Within PET-OMAD-S (machine-learned potential), AlB2-type vanadium diboride (P6/mmm) (at 15 gigapascals) is found to have an average volume per atom of 7.3 Å3/atom. In the lab, VB2 (P6/mmm) at ambient pressure shows a volume of 7.93 Å³/atom (295 K, diffraction).

w-boron nitride (P6_3mc) (at 10 gigapascals) was studied in MACE-MPA-0 (machine-learned potential), where its average volume per atom equals 5.7 Å3/atom. As measured, BN (F-43m) at ambient pressure has a volume of 5.91 Å³/atom (diffraction).